First-principles data

Within GGA-PBE, VCrMo2N4 (P-3m1) (remark: doubtful) is found to have a formation energy per atom of -0.61 eV/atom.
Within PBEsol+D3, an isolated sheet of trigonal Mg2H2O3 (P-3m1) (2 layers) is found to have an electron affinity χ of 0.94 eV.
triclinic ordered Cd0.6Zn0.4S0.6Te0.3Se0.1 (P1) was studied in PET-OMAD-S (machine-learned potential), where its formation energy per atom equals -0.57 eV/atom.
trigonal ordered Ta0.5Nb0.5S1.5Se0.5 (P3m1) was studied in optB88-vdW (remark: doubtful), where its DOS near E_F (about ±0.4 eV) equals 0.665 states/eV per atom.
The (110) surface of rock-salt LaSe (Fm-3m) (4.3 Å film) was studied in GGA-PBEsol, where its mean NN distance equals 2.883 Å, its slab thickness between the outermost nuclei equals 2.407 Å and its shortest interatomic distance equals 2.883 Å.
A thin film exposing the (100) face of AgIn (about 7 Å thick (on the ordered crystal's own axes), with Bi for the outermost In) was studied in LDA (remark: doubtful), where its DOS near E_F (about ±0.2 eV) equals 0.389 states/eV per atom.
The (100) surface of Na2CdSnTe4 (I-42m) (12.3 Å film) was studied in LDA, where its valence band maximum below the vacuum level equals 5.68 eV.
In experiments on LiTaO3 (R3c), the volume is 10.57 Å³/atom (293 K, diffraction). Within LDA, LiNbO3-type LiTaO3 is found to have an atomic volume of 10.2 A^3/atom.
An isolated sheet of monoclinic In2Ga4Se3S3 (Cm) (2 layers) was studied in r²SCAN+D3(BJ), where its mean NN distance equals 2.407 Å, its geometric thickness (center to center of the outermost atoms) equals 13.20 Å and its average layer-to-layer distance equals 8.117 Å.
A (001) slab of orthorhombic In2B (Pnnm) (9.5 Å film) was studied in RPBE+D3, where its calculated electronic band gap equals 0.00 eV.
Within rev-vdW-DF2, an isolated sheet of rhombohedral FeBr3 (R-3) (2 layers) is found to have a maximum local spin moment of 3.729 Bohr magnetons.
A Ba_{Ce} center in tetragonal CeCo2Si2 (I4/mmm) (1 in 5) was studied in r²SCAN (remark: doubtful: the average over energy may be far from the value at the Fermi level itself, and can even change the other way), where its DOS near E_F (about ±0.4 eV) equals 1.072 states/eV per atom.
Within GGA-PBE, rammelsbergite (NiAs2) (Pnnm) (remark: doubtful: it includes the strain energy of another functional's geometry) is found to have a formation energy per atom of -0.22 eV/atom.
orthorhombic TiSiO4 (Pmn2_1) was studied in rigid-ion Morse (force field), where its atomic volume equals 9.4 A^3/atom.
Within PET-OMat-S (machine-learned potential), orthorhombic Fe2GaN3 (Imm2) (remark: without LO-TO splitting) is found to have a highest optical phonon frequency at Γ of 609 1/cm.
A (100) slab of orthorhombic Ni2InSb (Pmn2_1) (7.6 Å film) was studied in RPBE, where its vacuum work function equals 4.09 eV.
Within HSE06@PBE, a (010) slab of orthorhombic NaNO2 (Imm2) (11.0 Å film) is found to have an electron affinity χ of 3.60 eV.
Within GGA-PBE, a (11-20) slab of rhombohedral ordered Ga0.25Al0.75Sb (R3m) (6.6 Å film) is found to have a valence band maximum below the vacuum level of 4.82 eV.
A (10-10) slab of trigonal AuCuSn2 (P-3m1) (7.5 Å film) was studied in rev-vdW-DF2, where its DOS near E_F (about ±0.2 eV) equals 0.561 states/eV per atom.
Within r²SCAN, trigonal Sc3In2GaN6 (P3m1) (remark: doubtful: it includes the strain energy of another functional's geometry) is found to have a formation energy per atom of -1.07 eV/atom.
Within r²SCAN+rVV10, a (010) slab of orthorhombic ordered Sn0.5Si0.5O2 (P2_12_12) (9.8 Å film) is found to have a calculated electronic band gap of 2.47 eV.
Within rev-vdW-DF2, an As_{Se} center (site 2 of 3) in monoclinic ordered PdSe1.5S0.5 (Pc) (16.7% As) (remark: doubtful) is found to have a volume change per atom of -7.559 %.
A (11-20) slab of trigonal In2NP (P3m1) (3.9 Å film) was studied in GGA-PBE, where its γ_surf equals 0.35 J/m^2.
ZrVSe4 (Pc) was studied in r²SCAN, where its magnetization M equals 0.17 Bohr magnetons per atom.